[r²SCAN] Mn8B [Fm-3m]: calculated band gap = 0.0 eV
[HSE] Cd5Mn2Fe8Ga6S28 [P1]: calculated band gap = 2.2 eV
[r²SCAN] AlNb3O6 [R-3]: calculated band gap = 0.4 eV
[vdW-DF-cx] Ge6As2Te9 [R3m]: calculated band gap = 0.0 eV
[r²SCAN] NiAlSi [P-62m]: calculated band gap = 0.0 eV
[r²SCAN] Sr2Nb2O5 [I4/mmm]: calculated band gap = 0.0 eV
[HSE] Rb2HfTeO6 [Fm-3m]: calculated band gap = 4.1 eV
[r²SCAN] SrMgIn2O5 [P21]: calculated band gap = 2.5 eV
[r2SCAN+rVV10] BiCuVO6 [P21/m]: calculated band gap = 0.0 eV
[r2SCAN+U] Al3CrO6 [R-3]: calculated band gap = 4.1 eV
[r²SCAN] Ti8Cr4InSn3 [P-43m]: calculated band gap = 0.0 eV
[r2SCAN+rVV10] InGeO [P42/mcm]: calculated band gap = 1.6 eV
[HSE] NiS [Fm-3m]: calculated band gap = 1.4 eV [lab value: NiS (hexagonal NiAs-type, low-temperature phase, P63/mmc): band gap 0.15 eV (single crystal, optical reflectivity)]
[r2SCAN+D4] AgAl4GeSb3 [P-43m]: calculated band gap = 0.0 eV
[r²SCAN] NbAs [I41md]: calculated band gap = 0.0 eV [lab value: band gap 0 eV (a metal, no gap)]
[r²SCAN] YCuSi [P-6m2], no spin: calculated band gap = 0.0 eV
[HSE06+D3] C6O3N6 [P21]: calculated band gap = 3.9 eV
[r²SCAN] CaSiAs2 [I-42d]: calculated band gap = 1.2 eV
[r2SCAN+rVV10] hexagonal nickel monotelluride: calculated band gap = 0.0 eV
[HSE] IrSi2O6 [P-1]: calculated band gap = 1.8 eV
[r²SCAN] ZnHfO3 [P21]: calculated band gap = 1.8 eV
[r2SCAN+rVV10] Zn2B6Sb5 [C2/m], no spin: calculated band gap = 0.0 eV
[DD-r2SCANH with spin-orbit coupling] SrZr(BO3)2 [R-3]: calculated band gap = 8.3 eV
[r2SCAN+U] ScGaTiO5 [P212121], no spin: calculated band gap = 3.8 eV
[GGA-PBEsol] V4As3 [Cmcm]: calculated band gap = 0.0 eV
[r²SCAN] AlRh3O6 [R3]: calculated band gap = 1.5 eV
[HSE] V4O5 [I4/m]: calculated band gap = 1.7 eV
[HSE] Cs5CuGe2S8 [Immm]: calculated band gap = 1.4 eV
[HSE] BaMn3FeF11 [C2]: calculated band gap = 2.2 eV
[r2SCAN+rVV10] GeSb2Se6 [P-1]: calculated band gap = 1.0 eV
[r2SCAN+U+rVV10] CdI2-type nickel(IV) oxide: calculated band gap = 1.5 eV
[r²SCAN] Cu2RhTiO6 [P21]: calculated band gap = 0.0 eV